Computed values

In experiments on SiO2 (P42/mnm), the formation enthalpy is -874.4 kJ/mol, or -3.0207 eV/atom (stishovite, 298 K). r2SCAN predicts that rutile-type SiO$_{2}$ has a heat of formation of -2.88 eV/atom.
In the lab, Al2SiO5 (Pnnm) shows a = 7.798, b = 7.903, c = 5.557 Å (298 K, diffraction, on the paper's own axes) and a density of 3.1426 g/cm³ (andalusite, from X-ray cell). HSE06 predicts that Al$_{2}$SiO$_{5}$ (Pnnm) has a cell length a of 7.790 Å, a lattice parameter b of 7.895 Å, a cell length c of 5.556 Å, a D$_{calc}$ of 3.150 g/cm³ and an average distance from each atom to its closest neighbor of 1.699 Å.
r2SCAN+rVV10 predicts that GaNi$_{6}$Fe$_{5}$ (C2/m) has an electronic density of states near the Fermi level (within about 0.4 eV) of 0.589 states/eV per atom, a spin polarization around the Fermi energy of -49.76 % and a largest single-site spin moment (m$_{max}$) of 3.051 μ_B.
vdW-DF2 gives GaFe$_{4}$Sc$_{5}$ (P4/mmm) a spin polarization around the Fermi energy of -49.15 % and a largest single-site spin moment (m$_{max}$) of 1.411 μ_B.
PBEsol gives Al$_{3}$PtFe$_{2}$ (P4/mmm) (uniaxial strain ε = -2% along [100]) a total magnetic moment per atom of 0.08 μ_B/atom.
EAM (force field) predicts that AgNiTi$_{4}$ (P4/mmm) (biaxial ε$_{∥}$ = +2%, (110) plane) has an average volume per atom of 16.9 Å³/atom.
LAK predicts that NbCo2Pt (Fm-3m) has an average volume per atom of 14.6 Å³/atom.
Experimentally, unstrained ZnTe (F-43m) has a volume of 28.22 Å³/atom (diffraction). Stillinger-Weber (force field) gives ZnTe (P6$_{4}$22) (biaxial ε$_{∥}$ = -1.2%, (11$\bar{2}$0) plane) (remark: doubtful: it relaxed to a cell whose proportions differ from the given one's by over 8%) an average volume per atom of 26.9 Å³/atom.
GFN1-xTB (tight binding) predicts that CdPb$_{3}$Se$_{4}$ (P4/mmm) (+2% biaxial strain in (100), no Poisson relaxation) has a strain energy of 10.61 meV/atom and an average in-plane stress (tensile positive) of 3.132 GPa.
LDA gives TiMoS2Te2 (P-6m2) (on the lattice of HfMoS2Te2) a total magnetic moment per atom of 0.03 μ_B/atom.
MACE-MPA-0 (machine-learned potential) predicts that ScLu$_{3}$Ge$_{4}$ (Cm) (biaxial ε$_{∥}$ = +1%, (010) plane) has a strain energy of 2.061 meV/atom and an average in-plane stress (tensile positive) of 1.531 GPa.
r2SCAN gives Tl$_{4}$Hg$_{2}$SeO (P2/m) (remark: doubtful: it relaxed to a cell whose proportions differ from the given one's by over 8%; without LO-TO splitting) a maximum zone-center phonon frequency (no LO-TO splitting) of 234 cm^-1.